Calculated properties

GFN1-xTB (tight binding) gives Zr3SSe5 (No. 156) (+2% equibiaxial strain in (0001)) (remark: doubtful: it relaxed to a cell whose proportions differ from the given one's by over 8%) a strain energy Es of 5.627 meV per atom and a mean in-plane stress σ∥ (positive = tensile) of 1.814 GPa.
MACE-MPA-0 (machine-learned potential) predicts that V2W3C5 (No. 38) has a frequency of the lowest Γ-point optical mode (negative values denote imaginary frequencies) of 120.5 1/cm.
LDA (VWN) predicts that Au2PdIn (No. 119) has a calculated VBM–CBM gap of 0.00 eV.
DFT-r2SCAN predicts that In2Te (No. 12) (remark: doubtful) has a frequency of the lowest Γ-point optical mode (negative values denote imaginary frequencies) of 22.71 1/cm.
DFT-PBEsol predicts that Ir2Ru (No. 71) has a density of states within about 0.2 eV of the Fermi energy of 0.857 states/eV per atom, an average Fermi velocity of 5.964 10⁵ m/s, a modulus of rigidity (Hill average) of 253.1 GPa, a modulus of elasticity (Hill average) of 621.0 GPa, a Poisson's ratio from the Hill-averaged bulk and shear moduli of 0.227 and an aggregate compressional wave velocity VP of 6.068 km/s.
PET-MAD-S 1.6+D3(BJ) (machine-learned potential) gives HgGaBr4 (No. 2) (at p = 4.5 GPa) a frequency of the lowest Γ-point optical mode (negative values denote imaginary frequencies) of 26.89 1/cm.
DFT-HSE06 predicts that Sc2NiGa (No. 123) has a density of states within about 0.2 eV of the Fermi energy of 0.355 states/eV per atom, an average Fermi velocity of 5.571 10⁵ m/s, a modulus of rigidity (Hill average) of 46.65 GPa, a modulus of elasticity (Hill average) of 120.6 GPa, a c11 of 158.6 GPa and a c12 of 59.45 GPa.
r2SCAN+SOC predicts that L12 Ni3Co (No. 221) (+1.6% equibiaxial strain in (001)) (remark: doubtful: the cells may be in different spin or electronic states, so their differences needn't come from the stated change) has a density of states within about 0.2 eV of the Fermi energy of 1.153 states/eV per atom, a largest atomic spin magnetic moment of 2.018 μB and a magnitude of the largest atomic orbital magnetic moment of 0.083 μB. Measurements on unstrained Ni3Co (alloy, Fm-3m) find an ordered moment of 1.9 μB (for Co, neutron diffuse scattering).
DFT-r2SCAN gives SrAg2Te2 (P-3m1) an E_form of -0.87 eV atom⁻¹.
DFT-PBEsol gives RbCsAg3AuAs2 (Cm) a calculated minimum direct band gap of 0.599 eV.
DFT-HSE06 predicts that Cu2HgBrCl2I (No. 1) (+1.6% equibiaxial strain in (001)) has a frequency of the lowest Γ-point optical mode (negative values denote imaginary frequencies) of 31.97 1/cm.
DFT-HSE06 predicts that MgBe2ZnS4 (No. 111) (under biaxial strain of +2% in the (001) plane, other dimensions fixed) has an avg. NN distance rNN of 2.234 Å, a shortest center-to-vertex distance in the Zn coordination polyhedron of 2.367 Å and a maximum first-shell bond length around zinc of 2.367 Å.
HSE12 predicts that Ti2AlAg (No. 123) has a calculated VBM–CBM gap of 0.00 eV.
PET-OMat-S (machine-learned potential) gives BaAuSn (No. 44) a frequency of the lowest Γ-point optical mode (negative values denote imaginary frequencies) of 40.98 1/cm.
DFT-PBEsol predicts that ZrAu2In (No. 47) (remark: doubtful) has an average Fermi velocity of 5.736 10⁵ m/s.
rev-vdW-DF2 gives Ba2AgCuSb2 (P-6m2) (remark: without LO-TO splitting) a highest Γ-point phonon frequency of 160 1/cm.
DFT (LDA) gives YAsV2O8 (I-4m2) an electron band mass of 1.36 m_0.
DFT-PBEsol gives AgCuGa2S2Te2 (C2) (on the lattice of AgCuIn2S2Te2) (remark: without LO-TO splitting) a highest Γ-point phonon frequency of 252 1/cm.
revTPSS predicts that YCo2P2 (No. 139) (-0.8% equibiaxial strain in (100)) has a magnetic moment of 0.28 μB/atom.
r2SCAN+D3(BJ)-ATM gives GaNbO4 (No. 12) (remark: doubtful: it includes the strain energy of another functional's geometry) an E_form of -2.58 eV atom⁻¹.
rVV10 predicts that Ge2BiNbO6 (No. 146) has a calculated VBM–CBM gap of 2.07 eV.
PBEsol+SOC gives NiCo2Cd3 (No. 123) (in the unit cell of NiCo2Al3) a density of states within about 0.2 eV of the Fermi energy of 0.959 states/eV per atom, a largest atomic spin magnetic moment of 0.240 μB and a magnitude of the largest atomic orbital magnetic moment of 0.010 μB.
DFT-r2SCAN gives BaPb2F6 (No. 71) a cell volume per atom of 18.1 Å³/atom.
DFT-HSE06 gives BaRhSiO6 (No. 149) a c44 of 37.49 GPa, a largest atomic spin magnetic moment of 1.301 μB, a Poisson's ratio from the Hill-averaged bulk and shear moduli of 0.319, an aggregate compressional wave velocity VP of 5.988 km/s, a vt (polycrystal) of 3.085 km/s and a Debye temperature from elastic wave velocities of 430.8 K.